Simulation summary

r²SCAN gives Rb4Pd2AsP3 in Pm (remark: doubtful) a hole effective mass m_h* harmonically averaged over directions of 0.694 m_0.
r²SCAN gives ordered Mg0.5Zn0.5S in P3m1 (+2% uniaxial strain along [1-100]) a strain energy of 1.933 meV/atom and an axial stress under uniaxial loading (tensile positive) of 1.479 GPa.
r2SCAN+rVV10 gives TiIrCoGe in I-4m2 (-1% uniaxial strain along [001]) a strain energy of 1.102 meV/atom and an axial stress under uniaxial loading (tensile positive) of -2.686 GPa.
PET-OMat-S (machine-learned potential) gives intermetallic ScPt6Cu in P4/mmm a formation energy from the elements of -0.57 eV/atom.
PBEsol+D3 predicts that AgBeNaSe4Si in I-4 (-0.8% uniaxial strain along [110]) has a calculated smallest direct gap of 1.585 eV.
SOGGA gives potassium lutetium sulfide (KLuS2) in R-3m (remark: without LO-TO splitting) a highest phonon wavenumber at q = 0 (without LO–TO splitting) of 282 1/cm. In the lab, it shows a highest zone-centre phonon of 287 cm⁻¹ (single crystal, 300 K, Raman).
PBEsol predicts that CdMgSe2Te4Zn4 in C222 (+2.4% shear strain between [100] and [010]) (remark: doubtful) has an ε_s of 10.9.
PBEsol+DMFT predicts that intermetallic TiMo2Ru in F-43m (at 9 GPa) has a long-time d-shell moment in the paramagnet (maximum over sites) of 0.058 μB, a max. instantaneous d moment of 1.759 μB and a quasiparticle mass enhancement of 1.107.
AK13 predicts that AgAuCdS4Si in I-4 has a calculated smallest direct gap of 1.937 eV.
r2SCAN+rVV10 gives CaFeOS in P2_1 (remark: doubtful: differences from other cells or methods may come from unequal k-meshes, smearings or other settings) a highest spin moment of any atom of 3.148 μB.
rVV10 gives CO2 in R-3c (at 3 GPa) a volume of 11.8 Å3/atom. Experiment gives CO2 (Pa-3) at ambient pressure a volume of 14.82 Å³/atom (150 K, diffraction).
PBEsol predicts that Sb4GaPAs4 in R3m has a calculated density of 4.948 g/cm³, an average nearest-neighbor distance ⟨d_NN⟩ of 2.592 Å, a lattice parameter a of 3.879 Å, a unit cell dimension c of 68.58 Å and a mean distance between the antimony site and the 4 closest atoms of 2.864 Å.
PBEsol predicts that wurtzite ZnSe in P63mc (+1% uniaxial strain along [11-20], other dimensions held) (remark: doubtful) has an ε_s of 10.1. In experiments on unstrained ZnSe (F-43m), the static permittivity is 9.1 (unclamped).
HSE06 predicts that RbNaMgO2 in C2/c has an electron effective mass m* of 0.36 m_0.
PET-OMAD-S (machine-learned potential) predicts that intermetallic SrMg5 in F-43m has a formation energy from the elements of -0.03 eV/atom.
rVV10 predicts that intermetallic Sc6Co4NiPd in I4/mmm has a net magnetic moment μ of 0.15 μB per atom.
r²SCAN gives strontium niobium oxide (Sr2NbO4) in I4/mmm a wavenumber of the lowest-lying optical phonon at the Brillouin zone centre (negative if imaginary) of 93.68 1/cm.
r²SCAN gives lithium scandium bismuth telluride (Li2ScBiTe4) in P2/m (on the lattice of Li2YBiTe4) a calculated E_g of 1.49 eV.
PBEsol predicts that C40 CrSi2 (+3% uniaxial strain along [11-20]) (remark: without LO-TO splitting) has a highest phonon wavenumber at q = 0 (without LO–TO splitting) of 483 1/cm. As measured, CrSi2 (P6222) has a highest zone-centre phonon of 456 cm⁻¹ (the highest Raman-active mode, at 295 K, by Raman spectroscopy, on a single crystal).
LDA predicts that P2S3 in Pnma has a calculated E_g of 0.68 eV.
PET-OMAD-S (machine-learned potential) gives K2NiCl4 in P4/mmm (remark: without LO-TO splitting) a highest phonon wavenumber at q = 0 (without LO–TO splitting) of 365 1/cm.
MACE-MPA-0 (machine-learned potential) gives K2NiF4-type Ba2O4Sn (+2% uniaxial strain along [110]) a strain energy of 2.695 meV/atom and an axial stress under uniaxial loading (tensile positive) of 2.492 GPa.
LDA predicts that beryllium silver vanadium oxide (BeAgVO4) in I-4 has an electron effective mass m* of 1.74 m_0.
optB88-vdW predicts that silver indium aluminum telluride (AgIn4AlTe8) in P-42m has a formation energy from the elements of -0.33 eV/atom.